Simulation summary

B3LYP run on GdCd4O(BO3)3 [Cm] finished: volume = 12 Å³ per atom [observed: volume 12.04 Å³/atom (293 K, diffraction)]
PBE run on Na₂Ti₂As₂O [I4/mmm, #139] finished: volume = 18 Å³ per atom
r2SCAN run on Ba₃InS₄Cl [I4/mcm, #140] finished: volume = 29 Å³ per atom [observed: volume 27.93 Å³/atom (296 K, diffraction)]
AFQMC run on CaTiSiO5 [C2/c], on the r2SCAN structure (remark: in a supercell of 16 atoms, carried to the infinite crystal by the RPA) finished: volume = 11 Å³ per atom [observed: volume 12.44 Å³/atom (diffraction)]
r²SCAN+D4 run on CuAlTe2 [I-42d] finished: volume = 27 Å³ per atom
PBEsol run on molybdenum(II) iodide [Cmce, #64] finished: volume = 35 Å³ per atom [observed: volume 34.64 Å³/atom (diffraction)]
PBE+D3 run on AuGa₂ [Fm3̄m, #225] finished: volume = 19 Å³ per atom [observed: volume 18.57 Å³/atom (diffraction)]
r2SCAN run on A15 Cr₃Ga finished: volume = 14 Å³ per atom [observed: volume 12.58 Å³/atom (diffraction)]
PBE+D3 run on monoclinic indium orthotantalate finished: volume = 12 Å³ per atom [observed: volume 11.98 Å³/atom (diffraction)]
vdW-DF2 run on chalcopyrite cadmium silicon diarsenide [I4̄2d, #122] finished: volume = 27 Å³ per atom
LAK run on YNiGe3 [Cmmm] finished: volume = 19 Å³ per atom
RPBE run on Eu₃Sb₄S₉ [Pnma, #62] (remark: it relaxed far from the starting structure) finished: volume = 27 Å³ per atom [observed: volume 24.77 Å³/atom (diffraction)]
HSE06+D3 run on Rb₂Zn₃(SeO₃)₄ [P2₁/c, #14] finished: volume = 17 Å³ per atom [observed: volume 17.32 Å³/atom (293 K, diffraction)]
optB88-vdW run on orpiment (As2S3) [P21/c] finished: volume = 24 Å³ per atom [observed: volume 23.38 Å³/atom (diffraction)]
rVV10 run on C15 NbCo2 [Fd-3m] finished: volume = 13 Å³ per atom [observed: volume 12.95 Å³/atom (diffraction)]
optB86b-vdW run on Tl₂CeP₂S₇ [P2₁/c, #14] finished: volume = 25 Å³ per atom [observed: volume 25.06 Å³/atom (175 K, diffraction)]